DFT results

crystal & symmetry & case & theory & remark & result & expt. \\
\hline
monoclinic ordered PtS0.5Se1.5 & Cm & +1.6% biaxial strain in the (100) plane, other dimensions held & PBE+D3(BJ) & doubtful & average DOS within approximately ±0.2 eV of the Fermi level 0.205 states/eV per atom & - \\
B19 AuTi & Pmma & - & DFT (PBE) & - & average DOS within approximately ±0.2 eV of the Fermi level 0.871 states/eV per atom; mean Fermi speed 2.985 10⁵ m/s; spin polarisation in the vicinity of the Fermi level 26.54 %; largest atomic spin magnetic moment 0.703 μB; Drude plasma energy ħω_p averaged over directions 3.898 eV; ⟨ρλ⟩ (orientational average) 12.66 10⁻¹⁶ Ω m² & ordered moment = 0.15 μB (orthorhombic Pmma, for Ti, neutron diffraction) \\
trigonal ordered ReS1.5Se0.5 & P3m1 & - & LDA+SOC & - & average DOS within approximately ±0.2 eV of the Fermi level 0.737 states/eV per atom & - \\
Sr2RuNbO6 & P4/mmm & - & DFT (PBE) & - & average DOS within approximately ±0.2 eV of the Fermi level 0.246 states/eV per atom; largest atomic spin magnetic moment 0.881 μB & - \\
cubic AlAgCu2 & Fm-3m & on the lattice of Cu2NiAl & r2SCAN meta-GGA & - & average DOS within approximately ±0.2 eV of the Fermi level 0.227 states/eV per atom; mean Fermi speed 13.61 10⁵ m/s & - \\
hexagonal WNbSe4 & P-6m2 & +3.6% biaxial strain in the (0001) plane, other dimensions held & rev-vdW-DF2 & - & average DOS within approximately ±0.2 eV of the Fermi level 0.511 states/eV per atom; total energy per atom referenced to zero strain 33.60 meV/atom; average in-plane stress (tensile positive) 6.400 GPa & - \\
monoclinic Cr2FeSe4 & C2/m & +3% biaxial strain in the (010) plane, other dimensions held & DFT (PBEsol) & - & average DOS within approximately ±0.2 eV of the Fermi level 1.006 states/eV per atom & - \\
gamma-titanium monohydride & P42/mmc & - & revPBE & - & average DOS within approximately ±0.2 eV of the Fermi level 0.571 states/eV per atom; mean Fermi speed 2.479 10⁵ m/s & - \\
PdS2 & P63/mmc & - & SCAN & doubtful & average DOS within approximately ±0.2 eV of the Fermi level 0.272 states/eV per atom & - \\
tetragonal CrWO6 & P4/mmm & - & DFT (PBE) & doubtful & average DOS within approximately ±0.2 eV of the Fermi level 0.446 states/eV per atom; largest atomic spin magnetic moment 0.000 μB & - \\
delta-tungsten mononitride & - & +1.5% biaxial strain in the (0001) plane & DFT (PBEsol) & - & average DOS within approximately ±0.2 eV of the Fermi level 0.493 states/eV per atom; mean Fermi speed 7.172 10⁵ m/s; total energy per atom referenced to zero strain 9.039 meV/atom; average in-plane stress (tensile positive) 9.522 GPa & - \\
monoclinic ordered Zr0.25Ti0.75Si0.75Ge0.25 & Pm & +2.4% biaxial strain in the (001) plane & DFT (PBEsol) & - & average DOS within approximately ±0.2 eV of the Fermi level 0.381 states/eV per atom; total energy per atom referenced to zero strain 14.15 meV/atom; average in-plane stress (tensile positive) 6.102 GPa & - \\
hcp iridium & P63/mmc & -1.5% biaxial strain in the (11-20) plane & DFT (PBE) & - & average DOS within approximately ±0.2 eV of the Fermi level 1.194 states/eV per atom; total energy per atom referenced to zero strain 13.85 meV/atom; average in-plane stress (tensile positive) -10.45 GPa & - \\
δ′-niobium(III) nitride & - & - & DFT (PBE) & - & average DOS within approximately ±0.2 eV of the Fermi level 0.302 states/eV per atom; mean Fermi speed 4.321 10⁵ m/s & - \\
MnVC2 & P-6m2 & - & rSCAN & - & average DOS within approximately ±0.2 eV of the Fermi level 0.271 states/eV per atom & - \\
Cd & Im-3m & - & r2SCAN meta-GGA & - & average DOS within approximately ±0.2 eV of the Fermi level 0.389 states/eV per atom & - \\